Computed values

## TiPtAuCu in I-4m2, no. 119
EAM (force field) results
remark: without LO-TO splitting
highest zone-center phonon frequency: 254 cm-1

## CdBeZn2O4 in I-42m, no. 121
r²SCAN results
formation energy: -1.8 eV/atom

## Ni2SiO4 in Fd-3m, no. 227, -1.5% isotropic strain within the (111) plane
TPSS results
largest spin moment on one atom: 1.606 μB
expt.: unstrained Ni2SiO4 (Pnma): ordered moment = 2.08 μB (for Ni, 2 K, neutron powder diffraction)

## MgCd2SSe2 in P3m1, no. 156
PET-OMat-S (machine-learned potential) results
formation energy: -0.7 eV/atom

## Ba2LaNbO6 in C2/m, no. 12
r²SCAN results
remark: without LO-TO splitting
highest zone-center phonon frequency: 763 cm-1

## AuNiO2 in R-3m
HSE results
net magnetic moment: 0.3 μB/atom

## Ba3SrNb2O9 in P-3m1, no. 164
HSE results
calculated band gap: 4.6 eV

## GdSnN in P4/nmm, at 0.5 GPa
GGA-PBEsol results
lattice constant a: 4.041 Å
lattice constant c: 7.710 Å
density: 7.649 g/cm³
mean distance to the nearest neighbour: 2.532 Å
shortest distance from Sn to its first shell of neighbours: 3.125 Å
longest distance from Sn to its first shell of neighbours: 3.125 Å